Computed values

Q: What does PET-OMAD-S (machine-learned potential) give for tetragonal Sc₂SbP (P4/mmm, tetragonal)?
A: The G_Hill is 45.65 GPa, the Young's modulus (Voigt–Reuss–Hill average) is 116.3 GPa, the highest Γ-point phonon frequency of the simulation cell is 290.2 cm-1, the enthalpy of mixing ΔH_mix from the Fm3̄m end members ScSb and ScP is 125.9 meV per atom, the Poisson's ratio from the Hill-averaged bulk and shear moduli is 0.273 and the longitudinal sound speed in the polycrystalline material is 5.580 km s⁻¹.

As measured, unstrained RuAl (Pm-3m) has a volume of 13.39 Å³/atom (diffraction).
Task: estimate the GGA-PBE result for B2 RuAl (Pm3̄m, cubic) (-1.5% (111) biaxial strain).
Answer: V/N 13 Å^3/atom

Task: estimate the GGA-PBEsol result for tetragonal PtS (+1.5% uniaxial strain parallel to [001]).
Answer: strain energy 2.380 meV per atom and σ_uniaxial (tensile > 0) 2.795 GPa

Task: estimate the HSE06@PBE result for tetragonal InBN₂ (P4̄m2, tetragonal) (+0.5% (110) biaxial strain).
Answer: theoretical band gap Eg 1.9 eV